## MoSSe (space group Cm), two-dimensional crystal, 2 layers
PBE+D3(BJ) results
computed VBM–CBM gap: 1.13 eV
expt.: MoSSe (P3m1): band gap 1.96 eV (film, 1 layer, 13 K, scanning tunnelling spectroscopy)

## Ta₂Si (ditantalum silicide) (space group I4/mcm), (101)-oriented surface, 9.8 Å film
RPBE results
density of states within about 0.2 eV of the Fermi energy: 0.827 states/eV per atom

## Ge₂Sb₂Se₅ (space group P3̄m1), two-dimensional crystal, 1 layer
rev-vdW-DF2 results
heat of formation: -0.23 eV atom⁻¹

## Bi₂Te₃ (dibismuth tritelluride) (space group R3̄m), two-dimensional crystal, 2 layers
r²SCAN+D3(BJ) results
electron affinity: 4.34 eV
expt.: Bi2Te3 (R-3m): electron affinity 5.2 eV

## zircon-type thorium orthogermanate
PBEsol results
G_H: 54.68 GPa
Young's modulus (Voigt–Reuss–Hill average): 147.8 GPa
stiffness matrix element C11: 290.9 GPa
stiffness matrix element C12: 61.53 GPa
stiffness matrix element C13: 118.1 GPa
stiffness matrix element C33: 337.2 GPa

## Au2O3 (space group Fdd2), (010) surface, 6.4 Å film
BLYP results
electron affinity: 6.15 eV

## NbSiC₂(112̄0) (space group R3m), 8.0 Å film
PBE results
E_vac − E_F: 3.96 eV

## NbW2Mo2 (space group I4mm), neutral W vacancy (14-fold site), 25-atom cell, from the pure elements
MACE-MPA-0 (machine-learned potential) results
formation energy E_f: 3.13 eV

## Hf3ZrSe8 (space group P2/m), sheet, 1 layer
rev-vdW-DF2 results
cleavage energy E_cl: 0.34 J m-2

## GeSiN₂O (space group P2₁), B at the Si position, 1 in 6
r2SCAN results
remark: doubtful: it includes the strain energy of another functional's geometry
substitution energy E_sub: 3.43 eV

## SiGe (space group Imm2), neutral Ge vacancy, under +1.2% of biaxial strain in the (110) plane, 32-atom cell, Si-rich
PBEsol results
formation energy E_f: 3.59 eV

## Sb2SeTe2, sheet
PBEsol results
remark: doubtful
electron affinity: 4.67 eV

## CrTaO₄ (chromium(III) tantalate) (space group Pmn2₁), (100)-oriented surface, 4.5 Å film
PBEsol results
electron affinity: 5.20 eV

## Al₃PSb₂ (space group Cm)
PBE0 results
computed widest gap in the density of states around E_F: 2.354 eV
computed energy of the lowest unoccupied state relative to the highest occupied state: 2.354 eV

## rhombohedral silver antimony ditelluride, neutral Te vacancy, 28-atom cell
r2SCAN results
mean outward displacement of first-shell atoms from the defect site: -0.135 Å
maximum atomic displacement in the host lattice: 0.302 Å

## SiC (carborundum) (space group Imm2), neutral Si vacancy, under +2.25% of biaxial strain in the (110) plane, 32-atom cell
rVV10 results
total magnetic moment per cell: 2 Bohr magnetons
largest on-site spin moment: 0.324 Bohr magnetons

## tin magnesium oxide (SnMgO₂) (space group P2₁/m), neutral Sn vacancy, 32-atom cell
revPBE+D3(BJ) results
computed widest gap in the density of states around E_F: 1.605 eV
computed energy of the lowest unoccupied state relative to the highest occupied state: 0.473 eV

## matlockite-type BaFI(100), 4.6 Å film
PBEsol results
E_vac − E_VBM: 6.42 eV

## HfTiO₄ (hafnium titanate) (space group C2), (100)-oriented surface, 4.9 Å film
PBE results
electron affinity: 4.31 eV

## GaAlO3 (space group R3c), (11-20) surface, 9.8 Å film
HSE06@PBE results
computed minimum direct band gap: 3.976 eV
expt.: GaAlO3 (alloy, R-3c): band gap 6.45 eV (film, XPS energy-loss onset)

## epsilon-copper(I) antimonide (space group Pmmn)
r2SCAN results
heat of formation: 0.10 eV atom⁻¹
expt.: Cu3Sb (phase not stated): formation enthalpy -2.5 kcal/mol, or -0.0271 eV/atom (298 K)

## intermetallic Co₃Cu₃Al₂ (space group R3̄m)
SevenNet-l3i5 (machine-learned potential) results
heat of formation: -0.14 eV atom⁻¹

## TiSi₆C₇ (space group R3m)
vdW-DF2 results
remark: doubtful: it includes the strain energy of another functional's geometry
heat of formation: -0.22 eV atom⁻¹

## Cd₆S₃SeTe₂ (space group P3m1), I at the Te position (site 1 of 2), 1 in 6
PET-OMat-S (machine-learned potential) results
substitution energy E_sub: 0.00 eV

## hafnium zirconium nitride (Hf₄ZrN₅) (space group C2/m), C at the N position (site 3 of 3), 1 in 15
PBE results
density of states within about 0.4 eV of the Fermi energy: 0.287 states/eV per atom

## WMoGeSi₃ (space group P4mm), neutral antisite Si on the Ge sublattice, 24-atom cell, from the pure elements
LDA results
formation energy E_f: -0.58 eV

## beta-moly disilicide(112̄0) (space group P6₂22), 8.4 Å film
HSE06 results
computed VBM–CBM gap: 0.00 eV

## SbNbS₄, two-dimensional crystal
PBEsol results
E_vac − E_F: 5.70 eV

## aluminum gallium oxide (Al₃GaO₆) (space group Cm), neutral O vacancy (site 5 of 6), 40-atom cell
PBE0@PBE results
computed widest gap in the density of states around E_F: 4.302 eV
computed energy of the lowest unoccupied state relative to the highest occupied state: 4.302 eV
expt.: Al3GaO6 (alloy, R-3c): band gap 7.88 eV (film, XPS energy-loss onset)

## LaTe3, neutral La vacancy in a sheet, 32-atom cell
rev-vdW-DF2 results
density of states within about 0.4 eV of the Fermi energy: 0.779 states/eV per atom

## titanium vanadium oxide (TiVO₄) (space group P4̄2₁m)
PBEsol results
heat of formation: -2.75 eV atom⁻¹

## intermetallic NiCuAl (space group Cm)
EAM (force field) results
remark: doubtful: it relaxed to a cell whose proportions differ from the given one's by over 8%
lowest zone-center optical phonon frequency (negative if imaginary): 75.46 1/cm